Calculated properties

When Sc2GaAlO6 (P-6m2) (+1.2% uniaxial strain along [11-20]) is calculated with PBEsol, the cell length c is 11.56 Å, the density ρ is 4.391 g/cm³, the mean distance to the closest neighbouring atom is 1.936 Å, the smallest first-neighbour distance of aluminum is 1.853 Å, the maximum first-shell Al–neighbour separation r_max is 1.889 Å and the average transverse strain is -0.404 %. We ran PBEsol on enargite-type Cu₃PS₄ ([100]–[001] shear strain: +4.5%) and found that its total energy per atom referenced to zero strain is 3.692 meV per atom and its shear stress τ is 1.562 GPa. We ran PBE on a 2D form of Fe₂AsCl and found that its magnetic moment is 1.17 μB/atom. When orthorhombic InGaAsSb (Ima2) is calculated with PBEsol, the calculated band gap is 0.00 eV. When rock-salt ZrN (Fm3̄m) ((001) biaxial strain, ε = +0.75%) is calculated with PBE, the average DOS within approximately ±0.2 eV of the Fermi level is 0.342 states/eV per atom, the average Fermi velocity is 9.932 10⁵ m/s, the total energy per atom referenced to zero strain is 2.291 meV per atom and the average in-plane normal stress (+ tensile, − compressive) is 4.145 GPa. When a sheet of In2BiSbSe3Te3 (on the lattice of BiAs2SbSe3Te3) is calculated with PBEsol, the mean distance to the closest neighbouring atom is 2.815 Å, the thickness between the outermost atoms is 7.289 Å and the average first-shell bond length around the In site is 2.863 Å. When hexagonal hafnium telluride (HfTe) (P6̄m2) is calculated with SevenNet-0 (machine-learned potential), the lowest zone-center optical phonon frequency (negative if imaginary) is 136.3 cm-1. When tetragonal Y₂PCl₃ (P4/mmm) ((100) biaxial strain, ε = -1.5%) is calculated with PBEsol, the cell length c is 5.144 Å, the density ρ is 3.449 g/cm³, the mean distance to the closest neighbouring atom is 2.612 Å, the smallest first-neighbour distance of chlorine is 2.572 Å, the maximum first-shell Cl–neighbour separation r_max is 2.739 Å and the lattice strain perpendicular to the (100) planes is 0.271 %. When Ti₂CGe MAX phase (P6₃/mmc) (uniaxial strain ε = -0.75% along [0001]) is calculated with PBEsol, the a-axis lattice constant is 3.061 Å, the cell length c is 12.79 Å, the density ρ is 5.770 g/cm³, the mean distance to the closest neighbouring atom is 2.257 Å, the smallest first-neighbour distance of titanium is 2.106 Å and the maximum first-shell Ti–neighbour separation r_max is 2.106 Å. Experiment gives unstrained Ti2CGe (P63/mmc) a = 3.078 Å (powder) and a density of 5.68 g/cm³ (theoretical density from lattice parameters). We ran B3LYP on diamond cubic Si (Fd3̄m) and found that its calculated Eg^dir is 3.899 eV. Experimentally, Si (Fd-3m) has a smallest direct gap of 3.48 eV. We ran PBEsol on trigonal cadmium zinc oxide (Cd₅ZnO₆) (P3̄m1) and found that its atomic volume is 12.5 Å^3/atom. We ran PBEsol on tetragonal Co-Ni-Cu compound CoNiCu (I4mm) and found that its magnetic moment is 0.73 μB/atom. When hexagonal NbSSe (P6̄m2) ((0001)-plane biaxial strain: +1.5%, cell clamped out of plane) is calculated with PBE+D3(BJ), the mean distance to the closest neighbouring atom is 2.539 Å, the smallest first-neighbour distance of selenium is 2.591 Å and the maximum first-shell Se–neighbour separation r_max is 2.592 Å. We ran r2SCAN on awaruite (Ni₃Fe) and found that its magnetic moment is 1.31 μB/atom. In experiments on Ni3Fe (Pm-3m), the saturation moment per atom is 1.2 μB (Cu3Au type, 0 K, ordered state). When In4P3As (Amm2) is calculated with GFN1-xTB (tight binding), the atomic volume is 26.9 Å^3/atom. When rhombohedral YScB₂O₆ (R3̄) ((0001) biaxial strain, ε = +2%) is calculated with PBE, the reciprocal of the direction-averaged inverse hole effective mass is 1.721 m_0, the total energy per atom referenced to zero strain is 7.594 meV per atom and the average in-plane normal stress (+ tensile, − compressive) is 5.619 GPa. When tetragonal hafnium zirconium oxide (HfZrO₄) (P4̄m2) ((001) biaxial strain, ε = -1%) is calculated with WC, the atomic volume is 10.9 Å^3/atom. When hexagonal gold iron phosphide (AuFeP) (P6̄2m) is calculated with LDA, the magnetic moment is 0.84 μB/atom. When orthorhombic Mn-Fe-Pd-Ni compound MnFe₂Pd₄Ni₅ (Pmm2) ((001) biaxial strain, ε = -2%) is calculated with PBEsol, the average DOS within approximately ±0.4 eV of the Fermi level is 0.835 states/eV per atom, the electron spin polarization in an energy window around EF is -39.34 %, the maximum spin magnetic moment on a single atom is 3.388 μB, the total energy per atom referenced to zero strain is 8.593 meV per atom and the average in-plane normal stress (+ tensile, − compressive) is -5.969 GPa. When Hf2Zr2CN3 (Imm2) (+1% biaxial strain in the (010) plane) is calculated with PBEsol, the a-axis lattice constant is 4.593 Å, the b-axis length is 4.534 Å, the cell length c is 9.216 Å, the density ρ is 10.27 g/cm³, the mean distance to the closest neighbouring atom is 2.259 Å and the smallest first-neighbour distance of carbon is 2.237 Å. We ran PBEsol on tetragonal Cu-Co compound CuCo₇ (P4/mmm) and found that its magnetic moment is 1.42 μB/atom. When orthorhombic zirconium tantalum silicide (ZrTa₃Si₄) (Pmmm) is calculated with LAK (remark: doubtful: it includes the strain energy of another functional's geometry), the ΔEf is -0.20 eV/atom. We ran PET-OMat-S (machine-learned potential) on hexagonal hafnium germanide (Hf₅Ge₃) (P6₃/mcm) ((101̄0) biaxial strain, ε = -0.5%) and found that its atomic volume is 19.1 Å^3/atom. When Sc4InGaN6 (C2/m) (-4.5% biaxial strain in the (001) plane, other dimensions held) is calculated with PBE (remark: doubtful), the electron effective mass m* is 0.50 m_0. When hexagonal Fe₃SSe₂ (P6̄m2) (uniaxial strain ε = -2.4% along [11̄00]) is calculated with PBE, the average transverse strain is 0.191 %. We ran rSCAN on trigonal Pb₂HgSeTe₂ (P3m1) and found that its electron effective mass m* is 0.40 m_0. We ran GFN1-xTB (tight binding) on hexagonal GeC (P6₃/mmc) (initial structure: NiAs type) and found that its average DOS within approximately ±0.2 eV of the Fermi level is 0.302 states/eV per atom, its average Fermi velocity is 4.859 10⁵ m/s and its total-energy difference E − E_P63/mmc is 957.2 meV per atom. When M'-YTaO₄ ((100) biaxial strain, ε = -1.5%) is calculated with LDA, the reciprocal of the direction-averaged inverse hole effective mass is 1.753 m_0, the total energy per atom referenced to zero strain is 5.064 meV per atom and the average in-plane normal stress (+ tensile, − compressive) is -4.672 GPa. When trigonal Hf₂TiS₃Se₃ (P3m1) ((0001) biaxial strain, ε = +1.2%) is calculated with r2SCAN0, the calculated Eg^dir is 1.819 eV. We ran SevenNet-0 (machine-learned potential) on rhombohedral silver indium antimonide (Ag₄In₇Sb) (R3m) (remark: without LO-TO splitting) and found that its top zone-centre optical mode is 117 cm-1. We ran r2SCAN on monoclinic YLuSi₂O₇ (C2/m) ((100) biaxial strain, ε = -0.5%) and found that its electron effective mass m* is 0.51 m_0. When monoclinic mercury aluminum gallium sulfide (HgAlGaS₄) (P2) ([010]–[100] shear strain: +1.5%) is calculated with PBEsol, the calculated Eg^dir is 1.859 eV.